Calculated properties

r2SCAN gives NiGe2 (nickel germanide) in Pnnm, orthorhombic a V/N of 15.3 A^3/atom.

r2SCAN predicts that LiFeP (lithium iron phosphide) in P4/nmm, tetragonal has a V/N of 14.0 A^3/atom.

r2SCAN+rVV10 gives Cs8Ga27Sb19 (cesium gallium antimonide) in R3, rhombohedral a V/N of 28.2 A^3/atom.

r2SCAN predicts that MgSc2ZrN4 (magnesium scandium zirconium nitride) in P4/mmm, tetragonal has a V/N of 11.4 A^3/atom.

r2SCAN gives Ti2SiO5 in I41/amd, tetragonal a V/N of 11.6 A^3/atom.

r2SCAN gives Zr7N6H2 in P63/mmc a V/N of 11.4 A^3/atom.

r2SCAN predicts that ZrNiBi in F-43m has a V/N of 20.2 A^3/atom.

r2SCAN+U gives KTlTi2V2O10 in Pna21, orthorhombic a V/N of 15.2 A^3/atom.

r2SCAN+rVV10 gives In4P2Te2Se in Imm2, orthorhombic a V/N of 29.9 A^3/atom.

r2SCAN+rVV10 gives Sr3NbO5 in P4/mmm a V/N of 15.4 A^3/atom.

r2SCAN gives In4Se3 (indium selenide) in Pnnm, orthorhombic a V/N of 28.6 A^3/atom.

r2SCAN+rVV10 gives Ba5In4Sb6 (barium indium antimonide) in Pmmn, orthorhombic a V/N of 36.6 A^3/atom. When it is measured, the volume is 36.12 Å³/atom (120 K, diffraction).

r2SCAN predicts that NaH in F-43m has a V/N of 17.5 A^3/atom. Experiment gives NaH (Fm-3m) a volume of 14.53 Å³/atom (diffraction).

r2SCAN predicts that MgZnO2 in Pna21 has a V/N of 11.8 A^3/atom.

r2SCAN+rVV10 predicts that α-LaS2 in P21/c, monoclinic has a V/N of 23.0 A^3/atom. Measurements on LaS2 (Pnma) find a volume of 22.93 Å³/atom (diffraction).

r2SCAN predicts that NbVB2 in Amm2 has a V/N of 10.3 A^3/atom.

r2SCAN+rVV10 gives Pr2Sc3S6 (praseodymium scandium sulfide) in C2/m, monoclinic a V/N of 21.9 A^3/atom.

r2SCAN gives NaPtH3 (sodium platinum hydride) in Cmcm, orthorhombic a V/N of 10.3 A^3/atom.

r2SCAN predicts that WMoB8 (tungsten molybdenum boride) in P-6m2, hexagonal has a V/N of 8.2 A^3/atom.

HSE06 gives YScSiO5 in C2/c, monoclinic a V/N of 12.4 A^3/atom.

r2SCAN predicts that Al2ZrTi2Si2O13 in P312, trigonal has a V/N of 11.3 A^3/atom.

r2SCAN gives monoclinic NaN3 a V/N of 14.0 A^3/atom.

r2SCAN gives InMo3S3 in P63/m a V/N of 20.8 A^3/atom.

r2SCAN gives BaBi3O4SeCl in P4/nmm, tetragonal a V/N of 20.3 A^3/atom.

HSE06 predicts that CdZn5Se3S3 in Pmm2, orthorhombic has a V/N of 22.3 A^3/atom.

r2SCANh gives Ge7Si in P-43m a V/N of 22.2 A^3/atom.

r2SCAN+rVV10 predicts that hexagonal GaTe in P63/mmc, hexagonal has a V/N of 30.4 A^3/atom. Experimentally, GaTe (C2/m) has a volume of 29.94 Å³/atom (diffraction).

SCAN predicts that ScAgSn intermetallic in F-43m, cubic has a V/N of 22.2 A^3/atom. Experiment gives ScAgSn (P-62m) a volume of 20.94 Å³/atom (293 K, diffraction).

r2SCAN gives Fe4GaGeTe3 in P-3m1 a V/N of 22.8 A^3/atom.

r2SCAN+U gives Y2MoO6 (yttrium molybdenum oxide) in P2/c, monoclinic a V/N of 12.4 A^3/atom. In experiments on Y2MoO6 (C2/c), the volume is 12.70 Å³/atom (diffraction).

r2SCAN+rVV10 predicts that InSnSbS5 in Pnma (no spin) has a V/N of 24.8 A^3/atom.

r2SCAN gives Sr2LaAgHf2Zr2O12 in P1 a V/N of 13.6 A^3/atom.